SnGeO4 (Cmmm)
functional: PET-OMat-S+D3(BJ) (machine-learned potential)
volume per atom: 11.0 Å3/atom

NiPdGe (P-62m)
functional: SevenNet-0 (machine-learned potential)
volume per atom: 13.8 Å3/atom

CuPt-ordered Ga<sub>0.5</sub>Al<sub>0.5</sub>As
functional: GGA-PBE
volume per atom: 23.8 Å3/atom

Si8GeC5Sn2 (Cm)
functional: GFN1-xTB (tight binding)
volume per atom: 15.7 Å3/atom

S<sub>3</sub>Se<sub>5</sub>TaW<sub>2</sub>Zr (Pm)
functional: PBE+D3(BJ)
volume per atom: 20.3 Å3/atom

ordered Si<sub>0.5</sub>Ge<sub>0.5</sub>O<sub>2</sub> (Cmmm)
functional: optB88-vdW
volume per atom: 8.8 Å3/atom

Al<sub>3</sub>GaIn<sub>2</sub>P<sub>6</sub> (P31m)
functional: PET-MAD-S 1.6 (machine-learned potential)
volume per atom: 22.1 Å3/atom

magnesium silicon nitride (R3m)
functional: r²SCAN
volume per atom: 10.8 Å3/atom

rosiaite-type lead metaantimonate
functional: SevenNet-l3i5 (machine-learned potential)
volume per atom: 15.3 Å3/atom
lab value: volume = 14.49 Å³/atom (diffraction)

Al<sub>3</sub>AsInP<sub>2</sub>Sb (Pm)
functional: r²SCAN
volume per atom: 24.4 Å3/atom

Co (Fm-3m)
functional: PET-OMat-S (machine-learned potential)
volume per atom: 10.9 Å3/atom
lab value: volume = 11.13 Å³/atom (291 K, diffraction)

O<sub>7</sub>Sc<sub>2</sub>Ti<sub>2</sub> (C2/m)
functional: GGA-PBEsol
volume per atom: 13.0 Å3/atom

PbSSnTe (Cm)
functional: SevenNet-0 (machine-learned potential)
volume per atom: 30.2 Å3/atom

As<sub>4</sub>In<sub>6</sub>PSb (Cm)
functional: GFN1-xTB (tight binding)
volume per atom: 28.7 Å3/atom

trigonal ordered AlTe0.5Se0.25S0.25 (P3m1, #156)
functional: PBE+D3(BJ)
volume per atom: 26.6 Å3/atom

Ti4FeCo3 (Im-3m)
functional: PET-OMat-S (machine-learned potential)
volume per atom: 13.1 Å3/atom

KO<sub>6</sub>ScSn<sub>2</sub> (Pmm2)
functional: PW91
volume per atom: 13.9 Å3/atom

CoCu<sub>2</sub> (I4/mmm)
functional: PET-OMat-S (machine-learned potential)
volume per atom: 11.5 Å3/atom

Cd<sub>4</sub>HgSe<sub>3</sub>Te<sub>2</sub> (Cm)
functional: Stillinger-Weber (force field)
volume per atom: 30.1 Å3/atom

Li (Cmcm)
functional: WC
volume per atom: 20.3 Å3/atom
lab value: Li (Im-3m): volume = 21.61 Å³/atom (293 K, diffraction)

barium disulfide (C2/c)
functional: MACE-MPA-0+D3(BJ) (machine-learned potential)
volume per atom: 29.4 Å3/atom
lab value: volume = 29.04 Å³/atom (diffraction)

MgTa2O6 (P42/mnm)
functional: GGA-PBEsol
volume per atom: 11.4 Å3/atom
lab value: volume = 11.38 Å³/atom (diffraction)

In<sub>3</sub>PbPd<sub>12</sub> (Im-3m)
functional: LDA
volume per atom: 15.5 Å3/atom

ordered Ga<sub>0.5</sub>Al<sub>0.5</sub>P (P-4m2)
functional: GFN1-xTB (tight binding)
volume per atom: 21.9 Å3/atom

CsSeO4 (I41/amd)
functional: MACE-MPA-0 (machine-learned potential)
remark: doubtful: it relaxed to a cell whose proportions differ from the given one's by over 8%
volume per atom: 23.8 Å3/atom

ordered Mg<sub>0.5</sub>Cd<sub>0.5</sub>Cl<sub>2</sub> (C2/m)
functional: PBE+D3(BJ)
volume per atom: 23.6 Å3/atom

SSeZr (P3m1)
functional: rev-vdW-DF2
volume per atom: 23.9 Å3/atom

tungsten dioxydibromide (Pmma)
functional: rev-vdW-DF2
volume per atom: 25.0 Å3/atom

MgCdZnO3 (P3m1)
functional: SevenNet-l3i5 (machine-learned potential)
volume per atom: 11.1 Å3/atom

AgAl<sub>2</sub>Co (P4/mmm)
functional: GGA-PBEsol
volume per atom: 13.6 Å3/atom

Ge<sub>2</sub>HfSi<sub>2</sub>Ti (F222)
functional: GGA-PBEsol
volume per atom: 15.7 Å3/atom

zinc-blende ZnSe
functional: GGA-PBE
volume per atom: 23.5 Å3/atom
lab value: volume = 22.76 Å³/atom (diffraction)